Calculated properties

compound & symmetry & system & method & remark & result & experiment \\
\hline
HfSn2S4Se2 & - & sheet & vdW-DF-cx & doubtful & electron affinity χ 5.81 eV & - \\
As$_2$S$_3$ & #2 & sheet, 2-layer stack & DFT-LDA & - & electron affinity χ 3.63 eV & - \\
2H-PbI$_2$ & - & Bi$_\text{Pb}$, doped at 1 in 9, biaxially strained by -0.75% in the (0001) plane & r2SCAN meta-GGA & - & calculated largest energy gap near the Fermi level 2.331 eV; calculated gap between the highest occupied and lowest unoccupied levels 0.000 eV & undoped PbI2 (P-3m1): band gap 2.55 eV (a direct gap, at about 4 K, from the exciton series) \\
Al$_3$AsSb$_2$ & #156 & Ge$_\text{Sb}$ (site 3 of 4), 1/12 substitution & DFT (PBEsol) & - & substitution energy E$_{sub}$ 0.56 eV & - \\
AlB2P3 & P3m1 & Zn substituting for Al, 1 in 4 & DFT (PBE) & - & substitution energy E$_{sub}$ 0.29 eV & - \\
beta-Si3N4 & P63/m & (0001) surface, 5.9 Å film & PET-MAD-S 1.6 (machine-learned potential) & - & surface energy per unit area 2.89 J/m² & Si3N4 (phase not stated): mean surface energy 1.8 J/m² (clean powder) \\
CuAuNa$_6$O$_4$ & #65 & neutral V$_\text{Na}$ (site 3 of 4), supercell of 48 atoms & DFT (PBE) & - & calculated largest energy gap near the Fermi level 1.599 eV; calculated gap between the highest occupied and lowest unoccupied levels 0.000 eV & - \\
NiTiSi & #216 & (1 1 0)-oriented surface, t$_{film}$ = 5.9 Å & DFT (PBEsol) & - & vacuum work function 4.24 eV & - \\
Al$_4$GaAs$_5$ & #44 & - & AM05 & - & electron effective mass 0.09 mₑ & - \\
LiAgCl2 & P4/mmm & (110) surface, 5.3 Å film & HSE06@PBE & - & calculated direct band gap 4.357 eV & - \\
CsI$_3$ & #62 & (0 0 1)-oriented surface, t$_{film}$ = 10.1 Å & PET-OMAD-S (machine-learned potential) & - & surface energy per unit area 0.08 J/m² & - \\
Pb$_5$S$_2$Se$_3$ & #12 & - & PET-OMAD-S (machine-learned potential) & - & G$_{VRH}$ 23.51 GPa; Young's modulus E in the Hill approximation 60.87 GPa; ν$_{VRH}$ 0.294; polycrystalline longitudinal elastic wave velocity v$_l$ 3.152 km s⁻¹; S-wave velocity of the polycrystalline material 1.701 km s⁻¹; Debye temperature derived from elastic moduli 187.7 K & - \\
Hf4ZrC5 & R-3m & - & DFT (PBE) & - & cell parameter a 3.295 Å; c-axis lattice parameter 40.35 Å & - \\
GaIn$_2$AsSb$_2$ & #156 & Si$_\text{Sb}$ (next to 1 Ga and 3 In), 1/12 substitution & DFT (PBE) & doubtful: it includes the strain energy of another functional's geometry & substitution energy E$_{sub}$ 0.76 eV & - \\
FeNi2 & P2/m & - & optB88-vdW & - & DOS within ~0.2 eV of E$_F$ 0.892 states/eV per atom; spin polarisation in the vicinity of the Fermi level -63.82 %; largest local spin magnetic moment μ$_{spin}$ 2.634 Bohr magnetons & - \\
AgKCsSbCl$_6$ & #216 & - & DFT (PBEsol) & - & enthalpy of formation -1.31 eV atom⁻¹ & - \\
Ge$_4$STe$_3$ & #8 & - & r2SCAN meta-GGA & - & cell parameter a 11.97 Å; b 8.116 Å; c-axis lattice parameter 4.410 Å & - \\
AgBaAs & #194 & - & DFT (PBEsol) & - & average volume per atom 26.7 Å³ per atom & volume 27.32 Å³/atom (diffraction) \\
Zn$_2$HgSe$_3$ & #44 & (1 0 0)-oriented surface, t$_{film}$ = 8.2 Å & HSE06@PBE & - & electron affinity χ 3.97 eV & - \\
Ni$_2$GeSi & #31 & (1 0 0)-oriented surface, t$_{film}$ = 5.1 Å & DFT (PBE) & - & DOS within ~0.2 eV of E$_F$ 0.484 states/eV per atom & - \\
CoFeB & #69 & (1 1 0)-oriented surface, t$_{film}$ = 3.6 Å & r2SCAN meta-GGA & - & vacuum work function 4.25 eV & - \\
Si$_3$C & #115 & neutral V$_\text{Si}$ (next to 2 C), supercell of 32 atoms & DFT (PBE) & doubtful: the result may have an error that comes from the set-up or the analysis & average outward movement of the atoms coordinating the defect site 0.335 Å & - \\
Al$_5$P$_3$As$_2$ & #160 & (11-20)-oriented surface, t$_{film}$ = 4.0 Å & DFT-LDA & - & electron affinity χ 3.81 eV & - \\
SnSi2C3 & Imm2 & - & DFT (PBE) & - & K$_0$ 179 GPa & - \\
Mn3Fe3Si2 & P-6m2 & Ga substituting for Si (site 1 of 2), 16.7% Ga & DFT (PBEsol) & - & cell parameter a 4.986 Å; c-axis lattice parameter 4.048 Å; average nearest-neighbor distance at the 12-coordinate dopant site 2.518 Å; volume change per atom 1.395 % & - \\
MoWO$_6$ & #11 & N$_\text{O}$ (site 2 of 6), 4.17% N doping & HSE06@PBE & - & calculated largest energy gap near the Fermi level 2.180 eV; calculated gap between the highest occupied and lowest unoccupied levels 2.180 eV; net spin magnetisation per cell 1 Bohr magnetons; largest local spin magnetic moment μ$_{spin}$ 0.233 Bohr magnetons & - \\
AlSe & #12 & sheet, 1-layer-thick film & SevenNet-l3i5+D3(BJ) (machine-learned potential) & - & enthalpy of formation -0.51 eV atom⁻¹ & - \\
LaSb$_2$ & #64 & (1 1 0)-oriented surface, t$_{film}$ = 4.4 Å & DFT (PBEsol) & - & calculated VBM–CBM gap 0.00 eV & bulk LaSb2 (Cmce): band gap 0 eV (a metal, no gap) \\
NiPt$_3$Si$_4$ & #11 & Cu$_\text{Si}$ (next to 1 Ni, 5 Pt and 2 Si), 12.5% Cu doping & DFT (PBEsol) & - & DOS within ~0.4 eV of E$_F$ 0.269 states/eV per atom & - \\
CoPtSi4 & P4/mmm & (101) surface, 9.6 Å film & DFT (PBEsol) & - & mean nearest-neighbour distance 2.325 Å; slab thickness between the outermost nuclei 7.904 Å; shortest nearest-neighbor distance 2.270 Å & - \\
RuMo$_2$TiN$_2$ & #44 & (1 0 0)-oriented surface, t$_{film}$ = 4.2 Å & DFT (PBE) & doubtful: it includes the strain energy of another functional's geometry & surface energy per unit area 1.65 J/m² & - \\
Zn$_3$MgO$_4$ & #8 & - & DFT (PBEsol) & - & cell parameter a 11.79 Å; b 3.250 Å; c-axis lattice parameter 5.601 Å; ρ 5.003 g/cm³; mean nearest-neighbour distance 1.967 Å; interaxial angle β in the conventional cell 118.4 degrees & - \\